First-principles data

With DFT-PBE, we obtain for PbCrO₃ (space group Pm-3m) (remark: not the ground state) a density of electronic states g(E) within roughly 0.2 eV on either side of the Fermi level of 0.592 states/eV per atom, a spin polarisation near the Fermi level of 100 % and a largest local spin magnetic moment μ_spin of 1.940 μB. Measurements on it find an ordered moment of 1.9 μB (for Cr, neutron diffraction).